DFT results

NdCoC2 in Cc, (010) surface by RPBE (remark: on (010), nearest to Co) → Ea(NH3(g) dissociative adsorption, RPBE) 0.12 eV, activation barrier Ea for NH3(ads) dissociation calculated with the RPBE functional 0.65 eV, NH3 dissociation TS energy (RPBE) 0.12 eV, E_ads(dissociated NH3, adjacent fragments, RPBE) -0.62 eV
Sc4N3 in R-3m by r2SCAN meta-GGA → theoretical band-gap energy 0.00 eV
(10-14) YZnGe surface in P6_3/mmc by r2SCAN meta-GGA → workfunction 3.95 eV
HfTi4N4 in I4/m, interstitial S by r2SCAN meta-GGA → binding energy for single-S insertion 0.60 eV, lattice volume expansion due to a single sulfur interstitial 10.4 Å³, total magnetic moment of the cell with one extra S atom relative to the pristine cell 0.00 Bohr magnetons
CuHg2InSe4 in Pmn2_1, neutral missing copper atom (v(Cu)) by r2SCAN meta-GGA → change in net spin moment caused by a single vacancy 0.00 Bohr magnetons
Cu6SnWS8 in P-4m2 by r2SCAN meta-GGA → cell volume per atom 18.7 Å^3/atom
(113) Pt5AgSi surface in P4/mmm by r2SCAN meta-GGA → workfunction 5.23 eV
α-CaAlF5 by HSEsol → cell volume per atom 12.9 Å^3/atom; vs experiment: volume 13.09 Å³/atom (diffraction)
Ti6PdGe in Pm-3 by r2SCAN meta-GGA → formation energy from the elements -0.40 eV atom⁻¹
(010) Nb5B6 surface in Cmmm by RPBE → RPBE adsorption energy of O -1.821 eV
FeNb2O6 in Pbcn by r2SCAN meta-GGA (remark: the magnetic order is undecided) → maximum local magnetic moment 3.43 Bohr magnetons, μ0M 0.45 T, energy gain of the FM state over the most stable alternative spin configuration 0.0 meV per magnetic atom; vs experiment: ordered moment 3.87 μB (for Fe, 4.2 K)
chalcopyrite AgInSe2 in I-42d by r2SCAN+rVV10 → area fraction of {001} facets in the Wulff shape 0.0 %
Cs3Cu4Hg(SO4)8 in P1 by r2SCAN+U → formation energy from the elements -1.41 eV atom⁻¹
GeSeS in P21/c, V on Ge's site by the study of a defect in DD-RSH-CAM (with r2SCAN+rVV10's lattice and size correction) → DD-RSH-CAM acceptor ionisation energy of the defect, measured from the valence band edge 1.23 eV, distance of the deepest charge transition level from the closer band edge, calculated with DD-RSH-CAM 1.23 eV
(110) BaY2NiO5 surface in Immm, another termination by r2SCAN meta-GGA (remark: may be polar) → surface formation energy 1.77 J/m²
(10-1) Hf3ZrN2 surface in Pm by the study of adsorption in HSE06+D4 (starting from r2SCAN's structures) (remark: on one of two sides that nearly tie) → H adsorption energy (HSE06+D4) -1.33 eV
ScPt8 in I4/mmm by DFT (PBEsol) → incompressibility 260 GPa
Sr2(CN2)F2 in P-3m1, (01-13) surface by r2SCAN+rVV10 → surface formation energy 0.66 J/m²
LiInP2Se6 in C2 by the study of doping limits (r2SCAN+rVV10, against HSE06's band edges) → n-type doping limit below the CBM 0.49 eV, p-type doping limit above the VBM 0.17 eV
CuGeON in Pmc2_1 by r2SCANh → theoretical minimum direct energy gap 2.52 eV, theoretical band gap with SOC 2.05 eV, ρ 5.25 g/cm3, signed distance to the hull of all other phases (positive above) 83 meV atom⁻¹
Y3As2Te in P-3m1, nitrogen at an interstitial site (N(i)) by r2SCAN+rVV10 → binding energy for single-N insertion -0.03 eV, lattice volume expansion due to a single nitrogen interstitial 17.1 Å³, total magnetic moment of the cell with one extra N atom relative to the pristine cell 0.00 Bohr magnetons
Zn2SiO4 in I-42d by r2SCAN meta-GGA → formation energy from the elements -2.25 eV atom⁻¹; vs experiment: Zn2SiO4 (R-3): formation enthalpy -1636.7 kJ/mol (298 K)
Ag7Cd16InGa8S32 in Cm by r2SCANh → formation energy from the elements -0.75 eV atom⁻¹
Sc6RuTe2 in P-62m by r2SCAN meta-GGA → ρ 5.23 g/cm3, signed distance to the hull of all other phases (positive above) -8 meV atom⁻¹, atomization energy per atom 4.68 eV atom⁻¹, electronic DOS g(EF) 0.96 per eV per atom